## La4Cu2O5Se2 (P-4m2)
r2SCAN results
crystallographic density D$_{x}$: 6.41 g/cm³
E$_{coh}$: 6.03 eV per atom

## wurtzite BeSe
r²SCAN+rVV10, without spin-orbit coupling, averaged at 300 K, over all directions results
average hole effective mass: 0.81 m_e

## FeIr2Be (Fm-3m), (210) surface
r2SCAN results
specific surface energy: 2.89 J/m²

## (201)-oriented B20 FeGe surface (P2$_{1}$3)
r2SCAN results
workfunction: 4.68 eV

## In$_{16}$Ga$_{15}$Ge$_{2}$P$_{31}$ (R3m)
r²SCANh results
volume: 23.0 Å3/atom

## (001)-oriented Pd$_{4}$Sb surface (C2/m)
the study of adsorption in HSE06 (starting from r²SCAN's structures) results
hybrid-DFT (HSE06) adsorption energy for *H: -0.61 eV
hybrid-DFT (HSE06) adsorption energy for *S: -0.39 eV
E$_{ads}$(H) − E$_{ads}$(S) (HSE06): -0.22 eV

## Y5ThO9 (C2/m)
r2SCAN results
shear modulus G: 67 GPa
modulus of elasticity: 176 GPa

## NiCuZn$_{2}$ (I4/mmm)
r2SCAN results
formation energy per atom: -0.17 eV per atom

## BaBiMn$_{3}$AlO$_{7}$ (P31c)
r²SCAN+U results
magnetic moment: 0.00 μ_B/atom

## Sc$_{4}$InN$_{3}$ (P6$_{3}$/mmc)
r2SCAN results
formation energy per atom: -1.78 eV per atom

## LiSr$_{4}$B$_{3}$N$_{6}$ (Im$\bar{3}$m)
HSE06 results
volume: 14.7 Å3/atom
observed: volume 14.80 Å³/atom (diffraction)

## KNb$_{12}$C$_{8}$Se$_{8}$ (P3m1)
r2SCAN results
crystallographic density D$_{x}$: 5.97 g/cm³
signed distance to the hull of all other phases (positive above): 49 meV per atom
E$_{coh}$: 6.31 eV per atom
Fermi-level density of states: 0.37 per eV per atom

## Ba$_{8}$Al$_{10}$O$_{5}$(BO$_{3}$)$_{12}$ (P$\bar{1}$)
HSE06 results
theoretical smallest direct gap: 6.25 eV

## LaCrSi$_{2}$ (Cmcm), elements: metals
r2SCAN results
ΔE for the lowest-energy site swap of two unlike atoms: 1.58 eV

## (11$\bar{2}$)-oriented La$_{2}$AlIrO$_{6}$ surface (P2$_{1}$/c)
r2SCAN results
specific surface energy: 1.54 J/m²

## Sm$_{2}$MgHfO$_{6}$ (P2$_{1}$/c)
r2SCAN results
crystallographic density D$_{x}$: 7.96 g/cm³
signed distance to the hull of all other phases (positive above): 3 meV per atom

## Fe$_{5}$Co$_{2}$Ga (P4/mmm)
r2SCAN results
remark: the magnetic order is undecided
magnetic moment: 2.11 μ_B/atom

## LiSrNd3TiO8 (Cm)
GW (G0W0@r²SCAN) results
remark: 4f levels left out
theoretical electronic band gap: 5.21 eV

## paralstonite BaCa(CO$_{3}$)$_{2}$
an estimate of Ce³⁺'s light (PBEsol ΔSCF and a learned potential's force constants, scaled to measurement) results
estimated E$_{em}$ (Ce³⁺, 5d→4f): 3.19 eV

## Ni2Pt7 (Immm), (015) surface
r2SCAN results
specific surface energy: 1.67 J/m²

## Th$_{3}$As$_{4}$ (Pnma)
r²SCAN+rVV10 results
crystal elongation from the Wulff construction: 1.1
particle flatness (Wulff model): 1.06
surface area fraction of the dominant form on the equilibrium crystal shape: 19 %
area-averaged γ of the equilibrium crystal shape (ECS): 1.15 J/m²
formation energy at a particle size of 5 nm: -1.159 eV per atom
sphericity Ψ of the equilibrium particle shape: 0.96

## HgCdSi2As4 (Pc)
DD-RSH-CAM with spin-orbit coupling results
offset of the lowest direct gap above the band gap calculated with DD-RSH-CAM: 0.00 eV

## Ag2Ni2Mo3O12 (P212121)
r²SCAN+U results
remark: the magnetic order is undecided
magnetic moment: 0.00 μ_B/atom

## Mg$_{4}$Ru$_{3}$Pt$_{9}$ (Pm$\bar{3}$m)
r2SCAN results
crystallographic density D$_{x}$: 14.88 g/cm³
signed distance to the hull of all other phases (positive above): 124 meV per atom
E$_{coh}$: 5.24 eV per atom
Fermi-level density of states: 0.51 per eV per atom